## TiPtCuAl3 in #38
GGA-PBEsol results
density of states within about 0.2 eV of the Fermi level: 0.468 states/eV per atom

## 2H-Au (0001) surface, 7.3 Å thick
GGA-PBE results
remark: doubtful
density of states within about 0.2 eV of the Fermi level: 0.316 states/eV per atom

## beta-Si3N4 (0001) surface, 5.9 Å thick
GGA-PBE results
electron affinity: 3.90 eV
experiment: Si3N4 (amorphous): electron affinity = 2.1 eV

## TiO2-B (110) surface, 7.1 Å thick
GGA-PBEsol results
ionization potential: 7.37 eV
experiment: TiO2 (P42/mnm): ionisation energy = 8.2 eV ((110) face)

## HfTiC2 in R-3m, (11-20) surface, 7.8 Å film
DFT-LDA results
mean distance to the nearest neighbour: 2.123 Å
distance between the film's outermost nuclei: 6.200 Å
shortest distance between two atoms: 2.025 Å

## Li3N-type Na3N (11-20) surface, 8.9 Å thick
GGA-PBEsol results
surface energy: 0.29 J/m²

## rock-salt RbBr, neutral Br-site vacancy, 32-atom simulation cell
r2SCANh results
remark: doubtful
net spin moment of the cell: 1 μB

## Sc2SeTe2, neutral Se antisite on the Te site (6-fold site) in a sheet, 35-atom simulation cell
GGA-PBEsol results
remark: doubtful
electron affinity: 4.80 eV

## Mg3CdO4 in P3m1
GGA-PBEsol results
hole mass (harmonic mean over directions): 1.147 m_e
shear modulus (Hill average): 35.83 GPa
Young's modulus (Hill average): 97.34 GPa
highest zone-centre vibration of the computed cell: 627.1 cm⁻¹
Poisson's ratio (Hill average): 0.358
longitudinal speed of sound in a polycrystal: 6.366 km/s

## Mg2OsH6 (111) surface in #225, 11.5 Å thick
HSE06@PBE results
ionization potential: 5.96 eV

## LaY2LuO6 (11-20) surface in #156, 7.4 Å thick
RPBE results
remark: doubtful: it includes the strain energy of another functional's geometry
surface energy: 1.05 J/m²

## NbNiSi (110) surface in #216, 10.0 Å thick
PET-OMat-S (machine-learned potential) results
surface energy: 1.80 J/m²